Calculated properties

- Ga2AlN3 (space group P3m1): DFT-LDA hole mass (harmonic mean over directions) 0.496 m_e
- PbMg3Se2Te2 (space group Cm): GGA-PBEsol hole mass (harmonic mean over directions) 0.674 m_e
- Nb2O5 (space group P21/m): PBE+D3(BJ) hole mass (harmonic mean over directions) 3.944 m_e
- BaSrCaMgSi2O8 (space group P3m1): GGA-PBE (remark: doubtful) hole mass (harmonic mean over directions) 2.843 m_e
- high quartz (SiO2), under biaxial strain of -0.8% in the (11-20) plane: GGA-PBE (remark: doubtful) hole mass (harmonic mean over directions) 2.442 m_e
- 2H-WSe2, (0001) in-plane biaxial strain of -3%, no out-of-plane cell relaxation: rVV10 (remark: doubtful) hole mass (harmonic mean over directions) 0.585 m_e [observed: WSe2 (2H (Bernal-stacked) bilayer, P63/mmc): hole mass = 0.38 m_e (few layers, 2 layers, scanning SET compressibility)]
- Al3P2As (space group P3m1): GGA-PBEsol hole mass (harmonic mean over directions) 0.307 m_e, shear modulus (Hill average) 43.60 GPa, Young's modulus (Hill average) 111.0 GPa, elastic constant C11 148.5 GPa, elastic constant C12 53.04 GPa
- Li2GaAlO4 (space group C2/m), under biaxial strain of -1.5% in the (010) plane: GGA-PBEsol (remark: doubtful) hole mass (harmonic mean over directions) 1.628 m_e